According to MACE-MPA-0 (machine-learned potential), Y₂AlGaO₆ (R3) has a bulk elastic modulus of 121 GPa. According to DFT (r2SCAN), ordered Si₀.₅Ge₀.₅ (P3̄m1) has an atomic volume of 21.3 A^3/atom. At the MACE-MPA-0 (machine-learned potential) level, BaSr₂Ta₃O₉ (P4/mmm) shows an isotropic shear modulus μ (Hill approximation) of 71.88 GPa, an isotropic Young's modulus in the Voigt–Reuss–Hill (VRH) scheme of 189.7 GPa, an elastic constant C11 of 331.0 GPa, an elastic constant C12 of 97.99 GPa, an elastic constant C13 of 97.03 GPa and an elastic constant C33 of 330.7 GPa. According to HSE06@PBE, Ga₃P₂As (P3m1) has a calculated bandgap of 2.02 eV. According to PET-MAD-S 1.6 (machine-learned potential), rocksalt TlCl has an E_f of -1.19 eV atom⁻¹. Experiment gives TlCl (cubic, Pm-3m) a formation enthalpy of -203.7 kJ/mol. At the DFT (LDA) level, As₅SbSe₂Te₇ (P3m1) (remark: doubtful: it includes the strain energy of another functional's geometry) shows an E_f of -0.03 eV atom⁻¹. At the PET-OMat-S (machine-learned potential) level, InBP₂ (R3m) shows an atomic volume of 18.3 A^3/atom. According to DFT (r2SCAN), GeSi2 (P3m1) has a Debye temperature from elastic constants of 525.2 K. According to PET-OMat-S (machine-learned potential), Au has an isotropic shear modulus μ (Hill approximation) of 2.76 GPa, an isotropic Young's modulus in the Voigt–Reuss–Hill (VRH) scheme of 8.22 GPa, an elastic constant C11 of 132.7 GPa, an elastic constant C12 of 130.8 GPa, an elastic constant C44 of 5.35 GPa and a Poisson's ratio (Voigt–Reuss–Hill average) of 0.490. In the lab, it shows a shear modulus of 28 GPa (fcc, 293 K), a Young's modulus of 81 GPa (fcc, 293 K), a C11 of 186 GPa (fcc, single crystal, 298 K), a C12 of 157 GPa (fcc), a C44 of 41.95 GPa (single crystal, 293 K, adiabatic) and a Poisson's ratio of 0.42. According to rev-vdW-DF2, Zn7GeO8 (Cm) has an average distance from the Zn site to its 4 nearest neighbors of 2.106 Å. At the DFT (r2SCAN) level, Ga2PSb (R3m) (at 8 GPa) (remark: without LO-TO splitting) shows a highest-frequency Γ mode without LO–TO splitting of 390 1/cm. At the DFT-PBEsol level, Li₂IrGa (F4̄3m) shows an atomic volume of 13.2 A^3/atom. Experimentally, Li2IrGa (Fm-3m) has a volume of 13.77 Å³/atom (diffraction). At the WC level, Ni shows an electronic density of states near the Fermi level (within about 0.2 eV) of 1.716 states/eV per atom, a mean Fermi speed of 2.779 10⁵ m/s, a spin polarisation near the Fermi level of -79.16 % and a maximum spin magnetic moment on a single atom of 0.637 Bohr magnetons. When Ni (Fm-3m) is measured, the ordered moment is 0.62 μB (for Ni, neutron scattering). At the vdW-DF-cx level, ordered Si₁.₅Ge₀.₅C (I4̄m2) shows an electronic density of states near the Fermi level (within about 0.2 eV) of 0.194 states/eV per atom. According to SevenNet-0 (machine-learned potential), laffittite (AgHgAsS₃) (-1.6% biaxial strain in the (010) plane) has an atomic volume of 23.6 A^3/atom. When unstrained AgHgAsS3 (Cc) is measured, the volume is 21.86 Å³/atom (diffraction). At the DFT-PBE level, a two-dimensional structure of SnZrTe₄ (+2% biaxial strain in its plane) shows a ⟨dNN⟩ of 2.937 Å, a thickness between the outermost atoms of 3.508 Å, a minimum first-shell distance around Te of 2.925 Å and a distance from tellurium to the furthest atom in its first coordination sphere of 3.083 Å. At the HSE06@PBE level, a two-dimensional structure of ordered GaTe₀.₅Se₀.₅ (remark: doubtful) shows an E_vac − E_CBM of 3.53 eV. According to DFT-PBEsol, LuAlO₃ (R3c) has a lowest Γ-point phonon frequency excluding acoustic modes (imaginary reported as negative) of 104.3 1/cm, an average ε∞ of 4.183, a direction-averaged n(0) of 2.045 and a birefringence (ne − no) of -0.041. As measured, LuAlO3 (Pnma) has a refractive index of 1.94 (298 K, Ce-activated). At the DFT (LDA) level, ScInSnSiO₇ (P1) shows a calculated lowest direct bandgap of 3.046 eV. At the DFT-PBE level, Hg₃S₂Se (P3m1) (on the lattice of Cd3S2Se) shows a bulk elastic modulus of 56 GPa. According to DFT (r2SCAN), BaPbTi₂O₆ (Pmm2) (+1.5% biaxial strain in the (100) plane) (remark: doubtful: it relaxed to a cell whose proportions differ from the given one's by over 8%) has a me* of 0.78 mₑ. At the PET-MAD-S 1.6 (machine-learned potential) level, PbSnCSe (R3m) (at 2 GPa) shows an atomic volume of 25.1 A^3/atom. According to DFT-PBE, MnTiAsBi (P3m1) has an atomic volume of 20.0 A^3/atom. At the DFT-PBE level, ordered Sc₀.₈Al₀.₂N (R3̄m) (-1% uniaxial strain along [11-20]) shows an atomic volume of 10.9 A^3/atom. At the DFT-PBE level, Cd₃SeTe₂ (P3m1) shows an elastic constant C33 of 63.71 GPa, an elastic constant C44 of 11.94 GPa, a Poisson's ratio (Voigt–Reuss–Hill average) of 0.337, a vL (polycrystal) of 3.199 km/s, a S-wave velocity of the polycrystalline material of 1.585 km/s and a Debye temperature from elastic constants of 163.5 K. At the DFT-PBEsol level, RuIrO4 (P-421m) (+3% biaxial strain in the (110) plane) shows an electronic density of states near the Fermi level (within about 0.4 eV) of 0.515 states/eV per atom, an energy relative to the unstrained structure of 38.47 meV atom⁻¹ and an average in-plane stress (σxx + σyy)/2 (tensile > 0) of 18.81 GPa. According to RPBE, LiSrTiH₆ (F4̄3m) (-1% uniaxial strain along [111]) has a maximum spin magnetic moment on a single atom of 0.722 Bohr magnetons. At the DFT (r2SCAN) level, ordered Ge₀.₇₅Si₀.₂₅O₂ (Cmmm) (+1% biaxial strain in the (001) plane) shows a lattice parameter a of 6.211 Å, a unit cell dimension b of 6.231 Å, a unit-cell parameter c of 5.625 Å, a ρ_calc of 5.705 g cm⁻³, a ⟨dNN⟩ of 1.831 Å and a minimum first-shell distance around Ge of 1.867 Å. According to DFT-PBEsol, In2Ga2SiO8 (C2/m) has a me* of 0.26 mₑ. At the MACE-MPA-0 (machine-learned potential) level, Ba₂ZnMoO₆ (Fm3̄m) (-2.25% biaxial strain in the (001) plane) shows an energy relative to the unstrained structure of 5.978 meV atom⁻¹ and an average in-plane stress (σxx + σyy)/2 (tensile > 0) of -3.354 GPa. According to PET-MAD-S 1.6 (machine-learned potential), RuSe₂ (Pnnm) (remark: without LO-TO splitting) has a highest-frequency Γ mode without LO–TO splitting of 277 1/cm. At the MACE-MPA-0 (machine-learned potential) level, Na2Ca2SbAs (Pmm2) (remark: doubtful: it relaxed to a cell whose proportions differ from the given one's by over 8%; without LO-TO splitting) shows a highest-frequency Γ mode without LO–TO splitting of 255 1/cm.